Simulation summary

Task: estimate the HSE03 result for a neutral aluminum antisite on the arsenic site (Al(As)) (site 3 of 7) in Al3As7Ga4 (space group Cm, no. 8) (calculated in a cell of 42 atoms) (remark: doubtful).
Answer: total spin moment per cell 2 μ_B

Task: estimate the LDA result for Cl2CsI (space group R-3m, no. 166).
Answer: calculated band gap E_g 2.01 eV

Task: estimate the optB88-vdW result for PtS2 (space group P-3m1, no. 164) (remark: doubtful: it relaxed to a cell whose proportions differ from the given one's by over 8%).
Answer: hole effective mass m_h* harmonically averaged over directions 0.815 mₑ

Task: estimate the PBEsol result for a freestanding sheet of OPb2S.
Answer: CBM effective mass 0.70 mₑ

Q: What does PBEsol give for N4O3Sc2Si3 (space group P-42_1m, no. 113)?
A: The E_form is -2.07 eV per atom.

Task: estimate the PBEsol result for the CN2Ta3 (010) surface (space group Amm2, no. 38) (9.2 Å thick film).
Answer: γ_surf 3.49 J/m^2

Task: estimate the PBE result for a freestanding sheet of Hf3S12Zr (remark: doubtful: it includes the strain energy of another functional's geometry).
Answer: E_form -1.20 eV per atom

Q: What does PBE give for the neutral barium vacancy (V(Ba)) in BaCd2Sb2 (space group P-3m1, no. 164) (30-atom supercell, referenced to the pure elements)?
A: The formation enthalpy is 3.78 eV.

Q: What does PET-OMat-S (machine-learned potential) give for the neutral tungsten vacancy (V(W)) (next to 6 Te) in Mo2Se3Te5W2 (space group P3m1, no. 156) (36-atom supercell, referenced to the pure elements) (remark: doubtful: it includes the strain energy of another functional's geometry)?
A: The formation enthalpy is 2.00 eV.

Task: estimate the HSE06@PBE result for GeN8Si5 (space group Pm, no. 6).
Answer: calculated band gap E_g 5.60 eV

Q: What does WC give for the AlSb (110) surface (17.4 Å thick film)?
A: The calculated band gap E_g is 0.60 eV.
As measured, bulk AlSb (F-43m) has a band gap of 1.6 eV (300 K).

Q: What does PET-OMat-S (machine-learned potential) give for AsGaInSb (space group P3m1, no. 156)?
A: The E_form is -0.12 eV per atom.

Task: estimate the PBE0@PBE result for a neutral zirconium antisite on the silicon site (Zr(Si)) (site 1 of 3) in C2SiZr (space group P3m1, no. 156) (calculated in a cell of 36 atoms).
Answer: calculated maximum gap around the Fermi energy 2.052 eV and calculated electronic gap between occupied and empty levels 2.052 eV

Task: estimate the r2SCAN result for defect chalcopyrite Al2Se4Zn.
Answer: atomic volume 24.2 Å³/atom
When it is measured, the volume is 23.58 Å³/atom (diffraction).

Q: What does PBE give for MgIn (space group P4/mmm)?
A: The N(E) within ~0.2 eV of E_F is 0.405 states/eV per atom and the mean Fermi velocity ⟨v_F⟩ is 12.55 10⁵ m/s.

Task: estimate the LDA result for O4ScTa (space group Pc, no. 7) (remark: doubtful).
Answer: hole effective mass m_h* harmonically averaged over directions 3.810 mₑ